{"formula": "KCe2FeO6", "sg": "R-3", "xc": "PBEsol+SOC", "remark": "doubtful: the run may have ended in a false, metastable or unconverged electronic or spin state", "net spin moment [Bohr magnetons per atom]": 0.10}
{"formula": "Mn3HgS2Te2", "sg": "P3m1", "xc": "DFT (r2SCAN)", "remark": "not the ground state", "ρ_calc [g/cm^3]": 5.130, "mean nearest-neighbour distance [Å]": 2.556, "lattice parameter a [Å]": 4.276, "cell length c [Å]": 13.99, "average Mn-site bond length (4 nearest neighbors) [Å]": 2.605}
{"formula": "AlPO4 (aluminum orthophosphate)", "sg": "I-4", "xc": "MN12-SX", "calculated direct gap Eg,dir [eV]": 7.237}
{"formula": "SnS (tin(II) sulfide)", "sg": "P3m1", "case": "biaxial ε∥ = -0.75%, (0001) plane", "xc": "r²SCAN+rVV10", "average volume per atom [Å³ per atom]": 27.5, "experiment": "unstrained SnS (Pnma): volume = 24.31 Å³/atom (diffraction)"}
{"formula": "Zr2Hf2CoIrSi4", "sg": "C222", "xc": "DFT (PBEsol)", "bulk modulus [GPa]": 161}
{"formula": "NbF2Cl2", "sg": "P2/c", "case": "at 4.5 GPa", "xc": "DFT (PBEsol)", "N(E) within ~0.2 eV of EF [states/eV per atom]": 0.969}
{"formula": "LiTlS", "sg": "P3m1", "xc": "DFT (r2SCAN)", "hole conductivity effective mass (directional harmonic mean) [m_e]": 0.517}
{"formula": "NaAg3Sr2S4", "sg": "Cm", "xc": "DFT (PBEsol)", "polycrystalline transverse sound velocity [km/s]": 2.334, "Debye temperature from elastic constants [K]": 277.9}
{"formula": "Cu2InScSe3S", "sg": "P1", "xc": "DFT (LDA)", "effective mass of electrons [m_e]": 0.24}
{"formula": "Ti4Mo3Pt", "sg": "Pmmm", "xc": "DFT (LDA)", "remark": "doubtful: it includes the strain energy of another functional's geometry", "formation energy [eV/atom]": -0.38}
{"formula": "Mg2FeH6 (magnesium iron hexahydride)", "sg": "Fm-3m", "case": "at 10 GPa", "xc": "DFT (LDA)", "effective mass of electrons [m_e]": 0.86}
{"formula": "B4AsSb3", "sg": "I-42m", "xc": "PET-OMAD-S (machine-learned potential)", "average volume per atom [Å³ per atom]": 16.7}